With r²SCAN, we obtain for LaSbO4 [C2/c] an electron effective mass of 0.49 m_e.

Calculations on moganite (SiO2) [C2/c] (+1% biaxial strain in the (010) plane) with GGA-PBEsol yield a V/N of 13.3 Å3/atom. In the lab, unstrained SiO2 (C2/c) shows a volume of 12.67 Å³/atom (298 K, diffraction).

Calculations on rhombohedral KNbO3 [R3m] (+0.5% biaxial strain in the (10-10) plane) with RS-DDH yield a calculated Eg of 3.84 eV.

With HSE, we obtain for the Ti-Ru-Al compound Ti2RuAl3 [P3m1] a formation energy of -0.25 eV atom⁻¹.